Task: estimate the PET-OMat-S (machine-learned potential) result for K₆MnCl₈ (Fm3̄m).
Answer: volume 32.9 Å³ per atom

Q: What does PET-MAD-S 1.6 (machine-learned potential) give for GaAl5Sb5As (Pmm2)?
A: The volume is 28.3 Å³ per atom.

Q: What does MACE-MPA-0 (machine-learned potential) give for Ga2TeSSe (Cc)?
A: The volume is 27.5 Å³ per atom.

Q: What does MACE-MPA-0 (machine-learned potential) give for Pd₃PtSe₄S₄ (P1̄) (remark: doubtful: it relaxed to a cell whose proportions differ from the given one's by over 8%)?
A: The volume is 23.5 Å³ per atom.

Q: What does PBE give for V₂MoWO₈ (P1)?
A: The volume is 10.3 Å³ per atom.

Q: What does MACE-MPA-0+D3(BJ) (machine-learned potential) give for K₄IrO₄ (I4/m)?
A: The volume is 18.0 Å³ per atom.

Task: estimate the MACE-MPA-0 (machine-learned potential) result for Y6Fe3Cu (P-3).
Answer: volume 23.1 Å³ per atom

Q: What does PET-OMat-S (machine-learned potential) give for Pd₄Se (P4̄2₁c)?
A: The volume is 16.2 Å³ per atom.

Q: What does PBE+D3(BJ) give for CeTe3 (Cmcm)?
A: The volume is 29.6 Å³ per atom.
As measured, CeTe3 (Ama2) has a volume of 31.13 Å³/atom (diffraction).

Task: estimate the PBEsol result for LiAgTaNbTe₆ (Cm).
Answer: volume 24.6 Å³ per atom

Task: estimate the EAM (force field) result for TiMo2WFe8 (P3m1).
Answer: volume 13.1 Å³ per atom

Task: estimate the PBEsol result for CaF2-type nickel disilicide.
Answer: volume 13.0 Å³ per atom
In the lab, it shows a volume of 13.17 Å³/atom (diffraction).

Q: What does PBE+D3(BJ) give for InAlGa₂PAs₃ (Pm)?
A: The volume is 23.6 Å³ per atom.

Q: What does PBE give for orthorhombic nickel germanide?
A: The volume is 13.7 Å³ per atom.
When it is measured, the volume is 13.40 Å³/atom (diffraction).

Q: What does PBE+D3(BJ) give for Rb₂CdICl₃ (Immm)?
A: The volume is 36.0 Å³ per atom.

Task: estimate the PBEsol result for ThPb (R3̄m).
Answer: volume 29.1 Å³ per atom
Experimentally, ThPb (I41/amd) has a volume of 29.15 Å³/atom (diffraction).

Q: What does PBE give for Sb2AsPO10 (C2)?
A: The volume is 13.4 Å³ per atom.

Task: estimate the rev-vdW-DF2 result for Ge₂Bi₂Se₅ (P3̄m1).
Answer: volume 26.1 Å³ per atom

Task: estimate the PBEsol result for BaSrSi₄ (I4̄m2).
Answer: volume 23.3 Å³ per atom

Task: estimate the PBE result for SnGeSi2O8 (P1).
Answer: volume 17.4 Å³ per atom

Q: What does PET-OMAD-S (machine-learned potential) give for YSc₃Cu₄ (Im3̄m)?
A: The volume is 17.4 Å³ per atom.

Q: What does PBEsol give for Cd₃Zn₃Se₃TeS₂ (Cm)?
A: The volume is 24.8 Å³ per atom.

Task: estimate the PBEsol result for Pb₅Se₃Te₂ (C2/m).
Answer: volume 30.3 Å³ per atom

Task: estimate the PBEsol result for Al₃Ga₅Te₂Se₂S₄ (P1) (remark: doubtful).
Answer: volume 25.7 Å³ per atom